C26H12Cl4GaS14 (P21/m): calculated and measured properties

Volume. Calculations give 15.28 Å³/atom with r2SCAN+D3(BJ) and 15.21 Å³/atom with rVV10. Measurements give 15.65 Å³/atom (296 K, diffraction).